Crystal & Symmetry & lab value & Method & Calculated energy band gap [eV] \\
\hline
Li1 Lu2 Nb1 O6 & R3 & - & HSE06 hybrid DFT & 5.77 \\
strontium titanium oxide & R$\bar{3}$ & SrTiO3 (cubic perovskite, Pm-3m): band gap = 3.2 eV & HSE06 hybrid DFT & 5.42 \\
Bi1 Hg1 Ta2 W6 & P4/nmm & - & r2SCAN+rVV10 & 0.00 \\
monoclinic magnesium tungsten oxide & - & band gap = 4.06 eV (wolframite, direct, optical absorption) & HSE06 hybrid DFT & 4.87 \\
bismoclite (bismuthyl chloride) & - & band gap = 3.4 eV & HSE06 hybrid DFT & 3.61 \\
cubic cuprous selenide & - & band gap = 1.2 eV (fluorite, 300 K, direct, uncertain) & HSE06 hybrid DFT & 0.00 \\
MgMn4Se5 & I-4 & - & HSE06 hybrid DFT & 3.26 \\
Ba8(O2)9 & Fmmm & - & HSE06 hybrid DFT & 1.04 \\
Bi1 Li3 S4 & I$\bar{4}$2m & - & HSE06 hybrid DFT & 2.11 \\
HgAuSCl & P21/m & - & r2SCAN+D3 & 1.67 \\
Co1 F6 Re1 & R$\bar{3}$ & - & r2SCAN meta-GGA & 1.68 \\
Ge1 Ni2 Si1 & P2$_{1}$/m & - & DFT (PBE) & 0.00 \\
niobium(V) oxybromide & P$\bar{4}$2$_{1}$m & - & HSE06 hybrid DFT & 2.97 \\
thorium(IV) phosphide & I$\bar{4}$3d & band gap = 0.44 eV (experimental value quoted from Schoenes et al.) & HSE06 hybrid DFT & 0.67 \\
As3 Au1 Ba3 Pt2 & P$\bar{6}$2m & - & r2SCAN meta-GGA & 0.00 \\
Ca3 H4 O5 & P$\bar{3}$m1 & - & HSE06 hybrid DFT & 5.62 \\